Computed values

(1 1 0)-oriented Hf3Ru4Bi surface (space group Im-3m, No. 229) | RPBE | N adsorption energy (RPBE): -1.14 eV
(0001)-oriented Na6Bi2O surface (space group R-3, No. 148) | r2SCAN+rVV10 | WF: 2.6 eV
(1 1 -1)-oriented Cs6Pb5InBr18 surface (space group P-1, No. 2) | r2SCAN+rVV10 | surface energy γ: 0.2 J/m^2
(0001)-oriented Ti3C surface (space group R-3m, No. 166) | PBEsol | WF: 4.6 eV
Cs2NaYH6 (space group Fm-3m, No. 225) | HSE06 | enthalpy of formation: -0.3 eV per atom
Hf2MoAl3 (space group R-3m, No. 166) | r2SCAN, from the Fermi surface | mean intraband plasma frequency: 3.82 eV
Ca9Sb2(BO3)3As (space group P63/mcm, No. 193) | HSE06 | calculated E_gap: 3.0 eV
Mg11BeSi12As24 (space group P1, No. 1) | r2SCANh | net magnetic moment μ: 0.0 μB per atom
NaGaGeO4 (space group R3, No. 146) | HSE06 | calculated E_gap: 5.1 eV
CaCdO2 (space group P4/mmm, No. 123) | HSE06 | calculated minimum direct energy gap: 2.79 eV | calculated band-gap energy (incl. SOC): 1.78 eV | mass density: 5.73 g/cm3 | energy relative to competing phases: 1 meV per atom [lab value: Cd0.5Ca0.5O (alloy, Fm-3m): optical gap = 2.83 eV]
LaPt2B (space group P6222, No. 180), neutral vacant La site | r²SCAN | net magnetic moment of the vacancy supercell relative to the pristine supercell: 0.00 μ_B
(1 1 1)-oriented Ca2NiSi3 surface (space group Fmmm, No. 69), spin polarisation off | r²SCAN | WF: 3.8 eV